r²SCAN run on Ca2 In1 Nb3 O10 (space group P21/m) finished: volume = 14 Å³ per atom
r2SCANh run on O48 Po1 Te12 W3 (space group P1) finished: volume = 12 Å³ per atom
r2SCAN+rVV10 run on Al1 Cs1 S3 (space group P21/c) finished: volume = 28 Å³ per atom
r²SCAN run on P4 Pt1 Se8 Zr8 (space group R-3m) finished: volume = 21 Å³ per atom
r²SCAN run on Al1 Ga1 Mg1 O4 (space group P4122) finished: volume = 10 Å³ per atom
r²SCAN run on SnO (space group P213) finished: volume = 18 Å³ per atom [measured: SnO (P4/nmm): volume 17.48 Å³/atom (diffraction)]
GGA-PBEsol run on Lu1 Pb1 Rh2 (space group Fm-3m) finished: volume = 18 Å³ per atom
r2SCAN+rVV10 run on Cs1 Cu2 Nb1 S2 Se2 (space group P-4) finished: volume = 30 Å³ per atom
r2SCAN+rVV10 run on Be1 Ge1 K2 Te4 (space group I-42m) finished: volume = 30 Å³ per atom
r²SCAN run on Al3 Co1 Nb2 (space group P4/mmm) finished: volume = 15 Å³ per atom
r²SCAN run on Li2 Na2 S5 Zn3 (space group R3m) finished: volume = 18 Å³ per atom
r2SCAN+rVV10 run on AlBPN (space group R3m) finished: volume = 11 Å³ per atom
r2SCAN+rVV10 run on Be2GaAlSbAsTe2 (space group R3m) finished: volume = 24 Å³ per atom
r²SCAN run on Ag1 F2 Nb1 O2 (space group Cmmm) finished: volume = 14 Å³ per atom
r2SCAN+rVV10 run on Hf15 N16 (space group P-3m1) finished: volume = 12 Å³ per atom
r²SCAN run on Ga1 La2 Pd1 (space group Imma) finished: volume = 27 Å³ per atom